Calculated properties

Within DFT (PBE), BGaSb2 in R3m is found to have an E_f of 0.28 eV atom⁻¹.
BiGaO3 in R3c (ε_biax = -1.5% in the (0001) plane) was studied in DFT (PBEsol), where its harmonic mean of the directional hole effective masses equals 1.536 mₑ, its strain energy per atom equals 6.389 meV/atom and its average in-plane stress (tensile positive) equals -5.430 GPa.
In experiments on SSeZr (alloy, P-3m1), the band gap is 1.32 eV (optical absorption). SSeZr in P-6m2 was studied in DFT (r2SCAN), where its theoretical band-gap energy equals 0.00 eV.
MgO3Ti in R3m was studied in DFT (r2SCAN), where its lowest q = 0 optical phonon frequency ν_opt (minus sign if imaginary) equals -92.21 cm⁻¹.
NiSi2Ti in P4/mmm was studied in SevenNet-l3i5 (machine-learned potential), where its E_f equals -0.51 eV atom⁻¹.
HfN2W in P-6m2 was studied in DFT (PBE), where its a equals 2.947 Å, its c equals 5.898 Å, its calculated density equals 14.61 g/cm^3 and its nearest-neighbor distance averaged over all atoms equals 2.211 Å.
Within optB88-vdW, Cu4Fe in R-3m (remark: doubtful: it includes the strain energy of another functional's geometry) is found to have an E_f of 0.07 eV atom⁻¹.
Within DFT (PBE), C5Si4Zr in R3m is found to have a calculated density of 3.761 g/cm^3, a nearest-neighbor distance averaged over all atoms of 1.926 Å, an a of 3.184 Å, a c of 39.77 Å and an average of the 4 shortest interatomic distances from the Zr site of 2.130 Å.
ordered In0.5Ga0.5S0.25Se0.75 in P3m1 (ε_biax = +1% in the (0001) plane) was studied in PET-MAD-S 1.6+D3(BJ) (machine-learned potential), where its lowest q = 0 optical phonon frequency ν_opt (minus sign if imaginary) equals 20.22 cm⁻¹.
Within MACE-MPA-0 (machine-learned potential), AuBiO2 in P3m1 (remark: doubtful: it relaxed to a cell whose proportions differ from the given one's by over 8%) is found to have an average volume per atom of 18.7 Å^3/atom.
Within PET-OMAD-S (machine-learned potential), ordered Mg0.5Cd0.5Te in P3m1 is found to have a VRH shear modulus G of 12.00 GPa, a polycrystalline Young's modulus (Hill) of 32.52 GPa, an elastic constant C11 of 54.51 GPa, an elastic constant C12 of 31.82 GPa, an elastic constant C13 of 25.41 GPa and an elastic constant C33 of 61.71 GPa.
Within Tersoff (force field), Si5C3 in P-43m (+3% biaxial strain in the (001) plane, other dimensions held) is found to have a strain energy per atom of 33.91 meV/atom and an average in-plane stress (tensile positive) of 12.28 GPa.